orthorhombic CuBiTeSe (Pmc2_1), +3% biaxial strain in the (100) plane | PET-OMat-S (machine-learned potential) | volume per atom: 30 A^3/atom
tetragonal cesium lead iodide | GGA-PBEsol | formation energy from the elements: -1.2 eV per atom [experiment: CsPbI3 (Pnma): formation enthalpy = -538.9 kJ/mol, or -1.117 eV/atom (solution calorimetry in DMSO)]
cubic BaBF4I (F-43m) | GGA-PBE (remark: doubtful) | CBM effective mass: 0.42 m0
trigonal HfZrMo4N6 (P3m1) | DFT-LDA | theoretical band gap: 0.0 eV
cubic SiPb (F-43m) | GGA-PBEsol | volume per atom: 30 A^3/atom
Sn2Pb3Si3 (P3m1), at 2 GPa | optB86b-vdW | density of states N(E) averaged over approximately E_F ± 0.2 eV: 0.309 states/eV per atom
hexagonal WC (P-6m2) | DFT-LDA | formation energy from the elements: -0.2 eV per atom [experiment: formation enthalpy = -9.1 kcal/mol (hexagonal)]
HfS3 (hafnium trisulfide), two-dimensional structure, +0.8% biaxial strain in its plane | GGA-PBE | CBM depth below vacuum: 4.9 eV
hexagonal InGaSSe (P-6m2) | HSEsol | theoretical band gap: 1.1 eV
orthorhombic InS (indium monosulfide) (Pnnm), started as P21/c | GGA-PBEsol | relative energy vs. the Pnnm polymorph: 0.00 meV/atom
rhombohedral Ba2P (R-3m) | PBE+D3(BJ) | formation energy from the elements: -0.8 eV per atom
tetragonal YScGe (I4/mmm) | GGA-PBE | density of states N(E) averaged over approximately E_F ± 0.2 eV: 1.252 states/eV per atom | G_H: 47.83 GPa | VRH-averaged elastic modulus E: 117.4 GPa | elastic stiffness c11: 117.7 GPa | elastic stiffness c12: 50.78 GPa | elastic stiffness c13: 34.82 GPa
orthorhombic Ni3Cu3Sn2 (Pmm2), +3.6% uniaxial strain along [001] | r2SCAN meta-GGA | theoretical band gap: 0.0 eV
anatase-type tin dioxide | PET-OMAD-S (machine-learned potential) | B_0: 151 GPa [experiment: SnO2 (P42/mnm): bulk modulus = 203 GPa (polycrystal, 293 K, adiabatic)]
orthorhombic AgCuS (silver copper sulfide) (Pnma), +0.5% uniaxial strain along [010] | PET-OMAD-S+D3(BJ) (machine-learned potential) (remark: doubtful: it relaxed to a cell whose proportions differ from the given one's by over 8%) | volume per atom: 16 A^3/atom [experiment: unstrained AgCuS (Pmc21): volume = 17.58 Å³/atom (13 K, diffraction)]
trigonal Ga2CS (P3m1), on the lattice of Al2CS | HSE06 hybrid DFT | theoretical band gap: 2.0 eV
rhombohedral ZnCl2 (zinc chloride) (R-3m), on the lattice of MnCl2 | DFT-LDA | CBM effective mass: 0.35 m0
tetragonal KLiSe (P4/nmm), +0.8% uniaxial strain along [100] | HSE06 hybrid DFT | theoretical E_g (direct): 3.641 eV
hexagonal LiY2ZnIn2 (P-6m2) | GGA-PBE | density of states N(E) averaged over approximately E_F ± 0.2 eV: 0.885 states/eV per atom
CuTaSe3 (Amm2) | GGA-PBEsol | volume per atom: 20 A^3/atom
MoSeTe (P-6m2) | rVV10 | CBM effective mass: 0.73 m0
Cd4S2SeTe (Cm), -3% biaxial strain in the (001) plane, other dimensions held | PET-OMat-S (machine-learned potential) | ΔE vs. the undeformed cell: 17.60 meV/atom | mean in-plane normal stress in the tension-positive convention: -3.413 GPa
Sn3S2Se (C2/m), Immm order | GGA-PBEsol | a-axis length: 7.111 Å | cell length b: 12.30 Å | unit-cell edge length c: 4.100 Å | ρ: 5.659 g/cm³ | average nearest-neighbor distance ⟨d_NN⟩: 2.871 Å
tetragonal K2NaBiF6 (P4/mmm) | PET-MAD-S 1.6 (machine-learned potential) | lowest zone-center optical phonon frequency (negative if imaginary): -61.60 cm⁻¹